DFT results

r2SCAN run on TaCoCuAl (space group Pmm2) finished: atomic volume = 13.6 Å³/atom
PET-MAD-S 1.6 (machine-learned potential) run on Zr8CN7 (space group C2/m) finished: atomic volume = 12.3 Å³/atom
r2SCAN run on ordered Sc0.5In0.5N (space group P3m1), -0.75% biaxial strain in the (0001) plane finished: atomic volume = 14.8 Å³/atom
PET-OMat-S (machine-learned potential) run on rock-salt zinc telluride (space group Fm-3m) finished: atomic volume = 24.2 Å³/atom; vs observed: ZnTe (F-43m): volume 28.22 Å³/atom (diffraction)
SevenNet-l3i5 (machine-learned potential) run on Cr2Ga (space group I4/mmm) finished: atomic volume = 12.6 Å³/atom
PBE run on CdZn3 (space group Pmm2), -0.8% uniaxial strain along [010] finished: atomic volume = 17.2 Å³/atom
PBEsol run on YSc2GaN4 (space group C2/m) finished: atomic volume = 11.7 Å³/atom
vdW-DF-C09 run on MoVC (space group P3m1) finished: atomic volume = 11.5 Å³/atom
GFN1-xTB (tight binding) run on NbTi3C4 (space group R-3m) finished: atomic volume = 9.4 Å³/atom
LDA run on Ca2TiMnO6 (space group P4/mmm), at 4 GPa (remark: not the ground state) finished: atomic volume = 10.3 Å³/atom
PW91 run on Nb3Ti2N5 (space group I4/mmm) finished: atomic volume = 10.5 Å³/atom
PBE run on AlB2-type yttrium diboride (space group P6/mmm), +1.6% biaxial strain in the (0001) plane finished: atomic volume = 12.4 Å³/atom; vs observed: unstrained YB2 (P6/mmm): volume 12.12 Å³/atom (diffraction)